DFT results

DFT (PBEsol) run on Mn2AlGa in No. 123 finished: density = 6.731 g/cm3, ⟨d_NN⟩ = 2.591 Å, cell parameter a = 3.807 Å, lattice constant c = 3.516 Å, mean nearest-neighbour (NN) distance of gallium for a coordination number of 12 = 2.625 Å
DFT (r2SCAN) run on VWBC in No. 31, superlattice period 1 + 1 finished: density = 10.26 g/cm3, ⟨d_NN⟩ = 2.076 Å, cell parameter a = 3.001 Å, lattice parameter b = 5.819 Å, lattice constant c = 4.777 Å, mean nearest-neighbour (NN) distance of carbon for a coordination number of 6 = 2.155 Å
DFT (PBEsol) run on W8CoNi in No. 83, superlattice period 1 + 1 finished: density = 17.78 g/cm3, ⟨d_NN⟩ = 2.661 Å, cell parameter a = 6.845 Å, lattice constant c = 3.166 Å, mean nearest-neighbour (NN) distance of nickel for a coordination number of 8 = 2.670 Å, mean nearest-neighbour (NN) distance of cobalt for a coordination number of 8 = 2.671 Å
DFT (PBEsol) run on FeCoZnSi in No. 51, superlattice period 2 + 2 finished: density = 7.974 g/cm3, ⟨d_NN⟩ = 2.371 Å, cell parameter a = 3.889 Å, lattice parameter b = 5.739 Å, lattice constant c = 7.771 Å, mean nearest-neighbour (NN) distance of iron for a coordination number of 13 = 2.537 Å
DFT (r2SCAN) run on TiTa in No. 59 finished: density = 10.79 g/cm3, ⟨d_NN⟩ = 2.816 Å, cell parameter a = 3.355 Å, lattice parameter b = 4.478 Å, lattice constant c = 9.377 Å, mean nearest-neighbour (NN) distance of tantalum for a coordination number of 8 = 2.855 Å
DFT (PBEsol) run on LaYScGaC in No. 47, superlattice period 3 + 3 finished: density = 5.345 g/cm3, ⟨d_NN⟩ = 2.546 Å, cell parameter a = 4.480 Å, lattice parameter b = 4.926 Å, lattice constant c = 14.97 Å, mean nearest-neighbour (NN) distance of yttrium for a coordination number of 2 = 2.410 Å
DFT (PBEsol) run on Mn2Fe4SiGe in No. 123, superlattice period 1 + 1 finished: density = 8.006 g/cm3, ⟨d_NN⟩ = 2.494 Å, cell parameter a = 3.554 Å, lattice constant c = 7.125 Å, mean nearest-neighbour (NN) distance of germanium for a coordination number of 12 = 2.534 Å, mean nearest-neighbour (NN) distance of silicon for a coordination number of 12 = 2.496 Å
DFT (r2SCAN) run on SrPbH2O2ClBr in No. 156, superlattice period 1 + 1 finished: density = 4.737 g/cm3, ⟨d_NN⟩ = 1.823 Å, cell parameter a = 4.187 Å, lattice constant c = 10.26 Å, mean nearest-neighbour (NN) distance of strontium for a coordination number of 3 = 2.494 Å, mean nearest-neighbour (NN) distance of lead for a coordination number of 3 = 2.511 Å
DFT (r2SCAN) run on Nb4Co6SiGe in No. 164, superlattice period 1 + 1 finished: density = 8.970 g/cm3, ⟨d_NN⟩ = 2.468 Å, cell parameter a = 4.835 Å, lattice constant c = 7.553 Å, mean nearest-neighbour (NN) distance of silicon for a coordination number of 6 = 2.334 Å, mean nearest-neighbour (NN) distance of germanium for a coordination number of 6 = 2.403 Å
DFT (PBEsol) run on Ni2ZrTi in P-1, 4 + 4 superlattice finished: density = 7.214 g/cm3, ⟨d_NN⟩ = 2.537 Å, cell parameter a = 3.105 Å, lattice parameter b = 5.033 Å, lattice constant c = 15.86 Å, mean nearest-neighbour (NN) distance of titanium for a coordination number of 7 = 2.565 Å
DFT (r2SCAN) run on AlAg in P-6m2, 3 + 3 superlattice finished: density = 6.742 g/cm3, ⟨d_NN⟩ = 2.800 Å, cell parameter a = 2.895 Å, lattice constant c = 13.73 Å, mean nearest-neighbour (NN) distance of aluminum for a coordination number of 12 = 2.846 Å, mean nearest-neighbour (NN) distance of silver for a coordination number of 12 = 2.883 Å
DFT (r2SCAN) run on B19 WIr finished: density = 20.88 g/cm3, ⟨d_NN⟩ = 2.726 Å, cell parameter a = 4.462 Å, lattice parameter b = 2.772 Å, lattice constant c = 4.835 Å, mean nearest-neighbour (NN) distance of iridium for a coordination number of 12 = 2.768 Å; vs measured: a = 4.452, b = 2.76, c = 4.811 Å (diffraction, on the paper's own axes)
DFT (PBEsol) run on LaAmI6 in No. 147, superlattice period 2 + 2 finished: density = 6.394 g/cm3, ⟨d_NN⟩ = 3.206 Å, cell parameter a = 8.720 Å, lattice constant c = 9.018 Å, mean nearest-neighbour (NN) distance of americium for a coordination number of 9 = 3.287 Å, mean nearest-neighbour (NN) distance of lanthanum for a coordination number of 9 = 3.324 Å
DFT (r2SCAN) run on BaCaCuZn4Ge3 in No. 25, superlattice period 1 + 1 finished: density = 6.062 g/cm3, ⟨d_NN⟩ = 2.676 Å, cell parameter a = 4.280 Å, lattice parameter b = 4.283 Å, lattice constant c = 10.76 Å, mean nearest-neighbour (NN) distance of calcium for a coordination number of 16 = 3.318 Å
DFT (r2SCAN) run on Sc3Cu2 in No. 164 finished: density = 4.461 g/cm3, ⟨d_NN⟩ = 2.686 Å, cell parameter a = 4.493 Å, lattice constant c = 5.579 Å, mean nearest-neighbour (NN) distance of copper for a coordination number of 8 = 2.774 Å
DFT (r2SCAN) run on BaSrCaIn2Sb4 in No. 11, superlattice period 2 + 2 finished: density = 5.407 g/cm3, ⟨d_NN⟩ = 3.043 Å, cell parameter a = 7.968 Å, lattice parameter b = 4.720 Å, lattice constant c = 16.22 Å, lattice parameter β (conventional cell) = 98.61 deg
DFT (r2SCAN) run on InBAl4P2Sb4 in No. 25, superlattice period 1 + 1 finished: density = 4.290 g/cm3, ⟨d_NN⟩ = 2.410 Å, cell parameter a = 4.138 Å, lattice parameter b = 12.52 Å, lattice constant c = 5.845 Å, mean nearest-neighbour (NN) distance of indium for a coordination number of 4 = 2.656 Å
DFT (r2SCAN) run on Hf2AgN in No. 194 finished: density = 12.38 g/cm3, ⟨d_NN⟩ = 2.424 Å, cell parameter a = 3.214 Å, lattice constant c = 14.36 Å, mean nearest-neighbour (NN) distance of silver for a coordination number of 12 = 3.102 Å
DFT (r2SCAN) run on Y2NiRh in No. 59, superlattice period 2 + 2 finished: density = 6.507 g/cm3, ⟨d_NN⟩ = 2.716 Å, cell parameter a = 4.245 Å, lattice parameter b = 5.522 Å, lattice constant c = 14.78 Å, mean nearest-neighbour (NN) distance of nickel for a coordination number of 8 = 2.806 Å
DFT (PBEsol) run on TaNbCo4 in No. 216, superlattice period 1 + 1 finished: density = 11.58 g/cm3, ⟨d_NN⟩ = 2.478 Å, cell parameter a = 6.636 Å, mean nearest-neighbour (NN) distance of tantalum for a coordination number of 16 = 2.781 Å, mean nearest-neighbour (NN) distance of niobium for a coordination number of 16 = 2.782 Å
DFT (r2SCAN) run on Zr8FeNiCo2 in P4212, 2 + 2 superlattice finished: density = 7.227 g/cm3, ⟨d_NN⟩ = 2.696 Å, cell parameter a = 6.309 Å, lattice constant c = 11.11 Å, mean nearest-neighbour (NN) distance of iron for a coordination number of 10 = 2.729 Å, mean nearest-neighbour (NN) distance of nickel for a coordination number of 10 = 2.723 Å
DFT (r2SCAN) run on PdPt2NiSiGe in P3m1, 1 + 1 superlattice finished: density = 12.43 g/cm3, ⟨d_NN⟩ = 2.410 Å, cell parameter a = 3.960 Å, lattice constant c = 6.453 Å, mean nearest-neighbour (NN) distance of germanium for a coordination number of 7 = 2.456 Å, mean nearest-neighbour (NN) distance of silicon for a coordination number of 7 = 2.434 Å
DFT (r2SCAN) run on Zn2VSe2S2 in No. 81, superlattice period 2 + 2 finished: density = 4.236 g/cm3, ⟨d_NN⟩ = 2.311 Å, cell parameter a = 5.433 Å, lattice constant c = 10.72 Å, mean nearest-neighbour (NN) distance of selenium for a coordination number of 3 = 2.413 Å, mean nearest-neighbour (NN) distance of sulfur for a coordination number of 3 = 2.306 Å
DFT (r2SCAN) run on Pd3Pt3Cu4 in No. 13, superlattice period 2 + 2 finished: density = 13.93 g/cm3, ⟨d_NN⟩ = 2.581 Å, cell parameter a = 10.97 Å, lattice parameter b = 5.427 Å, lattice constant c = 4.688 Å, lattice parameter β (conventional cell) = 98.26 deg